Calculated properties

CsMn3FeAs3 (Pmm2); r2SCAN+rVV10 (remark: the magnetic order is undecided); largest atomic moment 3.91 μB; magnetisation 0.00 T; size of the spin polarisation at Fermi level 0.0 %; lead of parallel spins over the best other order -310 meV per magnetic atom
Cu6CrO8Br (Fm-3m); r2SCAN meta-GGA; largest atomic moment 2.07 μB; magnetisation 0.19 T; size of the spin polarisation at Fermi level 32 %; lead of parallel spins over the best other order -30 meV per magnetic atom
PuRu2Si2 (I4/mmm); r2SCAN meta-GGA; largest atomic moment 4.84 μB; magnetisation 0.00 T; size of the spin polarisation at Fermi level 0.0 %; lead of parallel spins over the best other order -5 meV per magnetic atom
LaCo2Pt3 (P6/mmm); DFT (PBE); largest atomic moment 1.51 μB; magnetisation 0.00 T; size of the spin polarisation at Fermi level 0.0 %; lead of parallel spins over the best other order -46 meV per magnetic atom
thortveitite-type Mn2P2O7; r2SCAN+U+rVV10; largest atomic moment 4.24 μB; magnetisation 0.00 T; lead of parallel spins over the best other order -3 meV per magnetic atom
cubic FeNaO2 (No. 227); r2SCAN meta-GGA; largest atomic moment 3.90 μB; magnetisation 0.00 T; lead of parallel spins over the best other order -30.6 meV per magnetic atom; vs measured: FeNaO2 (R-3m): saturation moment per atom = 1.25 μB (in a saturating field, pulsed-field magnetization to 25 T); FeNaO2 (β, Pna21): ordered moment = 4.2 μB (for Fe, 290 K)
FeSnF6 (R-3); r2SCAN meta-GGA; largest atomic moment 3.45 μB; magnetisation 0.00 T
hexagonal Co5Pm (No. 191); r2SCAN meta-GGA (remark: 4f moments left out); largest atomic moment 1.86 μB; magnetisation 1.09 T; size of the spin polarisation at Fermi level 70 %
orthorhombic VTiLiO4 (No. 74); r2SCAN+U; largest atomic moment 1.49 μB; magnetisation 0.00 T; lead of parallel spins over the best other order -8 meV per magnetic atom
tetragonal ZnNiFe6C (No. 119); r2SCAN meta-GGA; largest atomic moment 2.63 μB; magnetisation 1.87 T; size of the spin polarisation at Fermi level 67 %; lead of parallel spins over the best other order 105 meV per magnetic atom
tetragonal MnMg3Te4 (No. 115); r2SCAN+rVV10; largest atomic moment 4.37 μB; magnetisation 0.00 T; lead of parallel spins over the best other order -53 meV per magnetic atom
WMoI2Br4 (Pmma); r2SCAN+U; largest atomic moment 2.29 μB; magnetisation 0.00 T; lead of parallel spins over the best other order -136 meV per magnetic atom
monoclinic VFe4CoO8 (No. 12); r2SCAN meta-GGA; largest atomic moment 3.64 μB; magnetisation 0.32 T; size of the spin polarisation at Fermi level 56 %; lead of parallel spins over the best other order -222 meV per magnetic atom
trigonal Pd6NpSr2 (No. 164); DFT (PBE); largest atomic moment 3.76 μB; magnetisation 0.00 T; size of the spin polarisation at Fermi level 0.0 %; lead of parallel spins over the best other order -3 meV per magnetic atom
monoclinic MnKO2 (No. 11); r2SCAN+U; largest atomic moment 3.28 μB; magnetisation 0.00 T; lead of parallel spins over the best other order -46 meV per magnetic atom
orthorhombic MnNiO3 (No. 63); r2SCAN+rVV10 (remark: the magnetic order is undecided); largest atomic moment 2.68 μB; magnetisation 0.00 T; size of the spin polarisation at Fermi level 0.0 %; lead of parallel spins over the best other order -53 meV per magnetic atom; vs measured: MnNiO3 (R-3): ordered moment = 2.2 μB (for Mn, neutron diffraction); MnNiO3 (ilmenite, R-3): saturation magnetisation = 0.126 T (298 K)
KLiMnO3 (C2/m); r2SCAN+U; largest atomic moment 2.55 μB; magnetisation 0.00 T; lead of parallel spins over the best other order -99 meV per magnetic atom
orthorhombic V3Li2F8 (No. 22); r2SCAN+rVV10; largest atomic moment 2.22 μB; magnetisation 0.00 T; lead of parallel spins over the best other order -94 meV per magnetic atom
tetragonal TiMnSr2O6 (No. 123); r2SCAN+U; largest atomic moment 2.53 μB; magnetisation 0.00 T; lead of parallel spins over the best other order -47 meV per magnetic atom
NaCrO(SO4) (C2/c); r2SCAN+U; largest atomic moment 2.20 μB; magnetisation 0.00 T; lead of parallel spins over the best other order -65 meV per magnetic atom
cubic Ir4Rh3Fe9 (No. 221); r2SCAN meta-GGA; largest atomic moment 3.36 μB; magnetisation 1.97 T; size of the spin polarisation at Fermi level 72 %; lead of parallel spins over the best other order 21 meV per magnetic atom
orthorhombic Gd2CsF7 (No. 65); r2SCAN meta-GGA (remark: the magnetic order is undecided); largest atomic moment 6.85 μB; magnetisation 0.87 T; lead of parallel spins over the best other order 0.0 meV per magnetic atom
monoclinic UCu2Ba2Se5 (No. 12); r2SCAN+rVV10; largest atomic moment 2.03 μB; magnetisation 0.09 T
trigonal WCrCl6 (No. 149); r2SCAN+U (remark: the magnetic order is undecided); largest atomic moment 2.82 μB; magnetisation 0.34 T; lead of parallel spins over the best other order 0.0 meV per magnetic atom